Formula  Space group  System  Functional  Remark  Result  expt.
monoclinic C₄H₇BrINTe₂  Cc, monoclinic  -  GGA-PBEsol  -  computed direct gap Eg,dir 1.701 eV  -
cubic Li₂PtCl₆  Fm3̄m, cubic  -  GGA-PBEsol  -  computed direct gap Eg,dir 1.488 eV  -
cubic carbon (C)  Ia3̄, cubic  -  LCBOP (force field)  -  volume 5.7 Å3/atom  C (Fd-3m): volume = 5.67 Å³/atom (313 K, diffraction)
triclinic C₄Br₄S₃  P1̄, triclinic  pressurized to 2 GPa  rVV10  -  volume 20.3 Å3/atom  -
tetragonal CsNa₂TaSe₄  I4̄2m, tetragonal  -  AM05  -  formation energy per atom -1.09 eV atom⁻¹  -
monoclinic BaSrBi₄O₁₂  C2/m, monoclinic  biaxially strained by +1.6% in the (001) plane, cell otherwise fixed  optPBE-vdW  -  hole effective mass (harmonic mean over directions) 4.244 m_e  -
cubic LiZrRhGe  F4̄3m, cubic  -  r²SCAN  -  bulk elastic modulus 146 GPa  -
orthorhombic LaAuS₂  Pnnm, orthorhombic  -  vdW-DF  -  volume 27.2 Å3/atom  -
orthorhombic Mn₂PtAl₃  Pmmm, orthorhombic  up-down-up-down spin configuration  GGA-PBEsol  -  lattice parameter a 3.232 angstrom; cell parameter along the b axis 2.834 angstrom; length of lattice vector c 8.513 angstrom; density ρ 8.217 g/cm^3; mean nearest-neighbour distance 2.559 angstrom  -
blue gold (AuIn₂)  -  +3.6% shear, axes [001] and [110]  r2SCAN+SOC  doubtful: the k-mesh, or the interpolation on it, may be too coarse  N(E) within ~0.2 eV of EF 0.328 states/eV per atom; mean Fermi velocity ⟨vF⟩ 11.32 10⁵ m/s  -
orthorhombic Fe₅Co₂Ni  F222, orthorhombic  -  MACE-MPA-0 (machine-learned potential)  -  formation energy per atom 0.06 eV atom⁻¹  -
cubic MnZn₃Pt₁₂  Im3̄m, cubic  -  MACE-MPA-0 (machine-learned potential)  -  minimum optical phonon frequency ω_min at the Γ point (imaginary modes negative) 50.27 1/cm  -
alpha-Ta2C  P-3m1  +3% biaxial strain in the (11-20) plane  GW (G₀W₀@PBEsol)  -  computed band gap 0.00 eV  unstrained Ta2C (P-3m1): band gap = 0 eV (a metal, no gap)
C4Te6  P21/c  at 2 GPa  rVV10  -  lattice parameter a 6.336 angstrom; cell parameter along the b axis 7.428 angstrom; length of lattice vector c 11.12 angstrom; density ρ 5.395 g/cm^3; mean nearest-neighbour distance 1.930 angstrom; minimum first-shell distance around Te 2.062 angstrom  -
aluminum monoselenide (AlSe)  -  2D form, strained +1% along both in-plane axes  r²SCAN  -  minimum optical phonon frequency ω_min at the Γ point (imaginary modes negative) 64.25 1/cm  -
tetragonal HfTa₂Zn₃  P4/mmm, tetragonal  -  SOGGA11  without LO-TO splitting  highest Γ-point phonon frequency 189 1/cm  -
rhombohedral Ga₃In₄As₄Sb₃  R3m, rhombohedral  pressurized to 4 GPa  GGA-PBEsol  -  computed band gap 0.00 eV  -
tetragonal BaSr₂Bi₂O₆  I4/mmm, tetragonal  -  r²SCAN  -  hole effective mass (harmonic mean over directions) 0.281 m_e  -
monoclinic BaSr₂O₃  C2/m, monoclinic  -  HSE06  -  volume 18.4 Å3/atom  -
orthorhombic Y₃Sb₂Se  Immm, orthorhombic  -  HSE12s+SOC  -  computed band gap 0.00 eV  -
SrCaNi2O4  I4/mmm  -  PET-OMat-S (machine-learned potential)  -  minimum optical phonon frequency ω_min at the Γ point (imaginary modes negative) -134.1 1/cm  -
BaYLiSe3  Cmcm  -  GGA-PBEsol  -  formation energy per atom -1.85 eV atom⁻¹  -
cubic NbWCr₂  Fm3̄m, cubic  -  GGA-PBEsol  -  minimum optical phonon frequency ω_min at the Γ point (imaginary modes negative) 205.6 1/cm  -
orthorhombic TiCuAl  Imma, orthorhombic  -  HSE12s  -  N(E) within ~0.2 eV of EF 0.374 states/eV per atom; spin polarisation in the vicinity of the Fermi level 7.96 %; largest on-site spin moment 1.248 μB  -